Simulation summary

## AgCuN (P-6m2)
DFT-PBEsol results
lattice constant a: 3.260 Å
lattice constant c: 4.287 Å
density: 7.804 g/cm³
mean distance to the nearest neighbour: 1.969 Å

## BST50 (Pmm2)
DFT-PBEsol results
lattice constant a: 3.923 Å
lattice constant b: 7.840 Å
lattice constant c: 3.968 Å
density: 5.670 g/cm³
mean distance to the nearest neighbour: 2.073 Å

## ZnCdSn2O6 (R3)
DFT-PBEsol results
lattice constant a: 5.406 Å
lattice constant c: 14.39 Å
density: 6.993 g/cm³
mean distance to the nearest neighbour: 2.061 Å

## Y3Si6N11 (P4bm), +1.5% biaxial strain in the (001) plane
DFT-r2SCAN results
lattice constant a: 10.05 Å
lattice constant c: 4.824 Å
density: 4.020 g/cm³
mean distance to the nearest neighbour: 1.820 Å
shortest distance from Si to its first shell of neighbours: 1.688 Å
longest distance from Si to its first shell of neighbours: 1.758 Å

## MnFe2Ni (C2/m), -1% biaxial strain in the (001) plane
DFT-PBEsol results
remark: doubtful
lattice constant a: 8.081 Å
lattice constant b: 2.405 Å
lattice constant c: 4.268 Å
density: 9.136 g/cm³
mean distance to the nearest neighbour: 2.405 Å
shortest distance from Ni to its first shell of neighbours: 2.405 Å

## Sn5GeSi4 (Imm2)
DFT (LDA) results
lattice constant a: 4.230 Å
lattice constant b: 21.02 Å
lattice constant c: 5.970 Å
density: 4.871 g/cm³
mean distance to the nearest neighbour: 2.523 Å
shortest distance from Sn to its first shell of neighbours: 2.570 Å

## SbGaS3 (R3c), at 0.5 GPa
DFT-PBEsol results
lattice constant a: 6.628 Å
lattice constant c: 16.86 Å
density: 4.470 g/cm³
mean distance to the nearest neighbour: 2.416 Å

## antimony (Cmce), at 2 GPa
PBE+D3(BJ) results
lattice constant a: 4.308 Å
lattice constant b: 11.74 Å
lattice constant c: 4.426 Å
density: 7.227 g/cm³
mean distance to the nearest neighbour: 2.871 Å
experiment: Sb (Cmce): a = 4.3, c = 4.7 Å (film, 2.1 nm, LEED, on the paper's own axes); Sb (alpha (grey), rhombohedral, R-3m) at ambient pressure: density = 6.68 g/cm³ (298 K)

## MgCd2ZnO4 (Pm), +2% uniaxial strain along [001]
DFT-PBEsol results
lattice constant a: 5.179 Å
lattice constant b: 3.397 Å
lattice constant c: 6.253 Å
density: 5.713 g/cm³
mean distance to the nearest neighbour: 2.028 Å
shortest distance from Mg to its first shell of neighbours: 1.967 Å

## Co2V4Si5 (Ibam)
DFT-PBE results
lattice constant a: 7.486 Å
lattice constant b: 15.18 Å
lattice constant c: 4.783 Å

## Ta3Cr2C (P4132)
DFT-PBE results
lattice constant a: 6.983 Å

## La2NiSiTe6 (P4/mmm), at 5 GPa
DFT-PBEsol results
lattice constant a: 5.064 Å
lattice constant c: 10.02 Å
density: 7.305 g/cm³
mean distance to the nearest neighbour: 2.687 Å
mean distance from the Te site to its 2 nearest neighbours: 2.523 Å